First-principles data

Ga5AlN6 [P3m1]
functional: DFT-r2SCAN
electron band mass: 0.21 m_e

CrNiTe2 [P-3m1], +3% uniaxial strain along [11-20]
functional: DFT-PBEsol
average Poisson strain: -0.961 %

Mg2ScGa3O8 [Cm], -1.5% biaxial strain in the (001) plane
functional: DFT-PBE
strain energy: 3.448 meV atom⁻¹
average in-plane stress (σxx + σyy)/2 (tensile > 0): -3.119 GPa

InTe, two-dimensional structure
functional: HSE06@PBE
CBM depth below vacuum: 3.86 eV

fcc Fe [Fm-3m]
functional: DFT (LDA)
remark: not the ground state
density of states within about 0.2 eV of the Fermi energy: 1.541 states/eV per atom
mean Fermi velocity ⟨vF⟩: 3.948 10⁵ m/s
largest on-site spin moment: 0.001 μB
spin polarisation near the Fermi level: -5.70 %
experimental value: ordered moment = 0.7 μB (fcc, for Fe, metastable fcc phase)

ordered Si0.5Ge0.5 [Ama2], -1% uniaxial strain along [010]
functional: Tersoff (force field)
remark: without LO-TO splitting
highest phonon wavenumber at q = 0 (without LO–TO splitting): 500 1/cm
experimental value: Si0.5Ge0.5 (diamond-type random alloy, Fd-3m): highest zone-centre phonon = 490 cm⁻¹ (film, 300 K, Raman scattering)

Ag2CuBr3 [P-3m1]
functional: DFT-PBEsol
lowest q = 0 optical phonon frequency ν_opt (minus sign if imaginary): 19.55 1/cm

LuYZrTa [Pmm2], -2.25% biaxial strain in the (001) plane, other dimensions held
functional: SevenNet-l3i5 (machine-learned potential)
strain energy: 16.05 meV atom⁻¹
average in-plane stress (σxx + σyy)/2 (tensile > 0): -4.810 GPa

Rb2CdHfSe4 [P-6m2], +1.5% biaxial strain in the (0001) plane, other dimensions held
functional: DFT-PBE
mean nearest-neighbor separation: 2.797 Å
shortest Se nearest-neighbour distance: 2.528 Å
longest Se bond length in the first coordination shell: 2.768 Å

Hf5Co4Ni [P4/mmm], +2% biaxial strain in the (001) plane
functional: DFT-PBE
density of states within about 0.2 eV of the Fermi energy: 0.811 states/eV per atom
spin polarisation near the Fermi level: -1.53 %
largest on-site spin moment: 1.085 μB

SnMgSeTe [R3m]
functional: PBE+D3(BJ)
mean atomic volume: 32.4 Å3/atom

Au2Cu2InAl [P-6m2], on the lattice of Co2Cu2InAl
functional: DFT-PBEsol
density of states at the Fermi energy: 0.168 states/eV per atom

WTi3O8 [Cm], -2.4% biaxial strain in the (001) plane
functional: DFT-PBEsol
remark: doubtful: the cell's symmetry or starting geometry may have kept it from a lower structure
mean atomic volume: 11.2 Å3/atom

SnGeBi4Se8, two-dimensional structure, -1.2% biaxial strain in its plane
functional: DFT-r2SCAN
strain energy: 2.284 meV atom⁻¹
mean normal membrane stress (tension positive): -1.379 N/m

PtNiCuAl [P4mm]
functional: MACE-MPA-0 (machine-learned potential)
C11: 114.8 GPa
C12: 173.0 GPa
C13: 164.8 GPa
C33: 222.6 GPa
C44: 91.04 GPa

SnSiO4 [Cmmm], +2.25% shear strain between [100] and [010]
functional: DFT-PBEsol
remark: without LO-TO splitting
highest phonon wavenumber at q = 0 (without LO–TO splitting): 826 1/cm